{"compound": "SbSeO", "space_group": "I4/mmm", "method": "r2SCAN", "mean atomic volume [Å³/atom]": 19}
{"compound": "PbGeTe4", "space_group": "I422", "system": "+0.5% biaxial strain in the (001) plane", "method": "r2SCAN", "mean atomic volume [Å³/atom]": 31}
{"compound": "Sr3CaGe4", "space_group": "Cm", "method": "MACE-MPA-0 (machine-learned potential)", "mean atomic volume [Å³/atom]": 28}
{"compound": "SnO2 (tin dioxide)", "space_group": "Pbca", "method": "r2SCAN+rVV10", "mean atomic volume [Å³/atom]": 11, "observed": "SnO2 (P42/mnm): volume 11.91 Å³/atom (diffraction)"}
{"compound": "orthorhombic calcium metagermanate perovskite", "system": "+0.5% uniaxial strain along [001]", "method": "rigid-ion Morse (force field)", "mean atomic volume [Å³/atom]": 11, "observed": "unstrained CaGeO3 (Pnma): volume 10.32 Å³/atom (diffraction)"}
{"compound": "MgCd3S4", "space_group": "P-43m", "method": "r2SCAN", "mean atomic volume [Å³/atom]": 25}
{"compound": "Fr2NaTl3Cl6", "space_group": "Amm2", "method": "PBEsol", "mean atomic volume [Å³/atom]": 36}
{"compound": "rock-salt cadmium sulfide", "system": "-1% biaxial strain in the (110) plane", "method": "LDA", "mean atomic volume [Å³/atom]": 19, "observed": "unstrained CdS (F-43m): volume 24.81 Å³/atom (diffraction)"}
{"compound": "Ta3NbCo4Ge4", "space_group": "P-43m", "system": "-0.5% uniaxial strain along [110]", "method": "PBEsol", "mean atomic volume [Å³/atom]": 15}
{"compound": "Zn2PS4", "space_group": "I-42m", "method": "r2SCAN", "remark": "doubtful", "mean atomic volume [Å³/atom]": 21}
{"compound": "Mo2RhNi", "space_group": "Pmmm", "method": "r2SCAN", "mean atomic volume [Å³/atom]": 14}
{"compound": "Mg6ZnO7", "space_group": "R-3m", "method": "PBEsol", "mean atomic volume [Å³/atom]": 9}